formula; symmetry; theory; result; measured
MoSi2-type Ti2Pd; I4/mmm; DFT-PBEsol; cell volume per atom 15.6 Å3/atom; volume = 16.00 Å³/atom (diffraction)
SrAgAl3Ga3; P4mm; DFT-r2SCAN; computed band gap 0.00 eV; -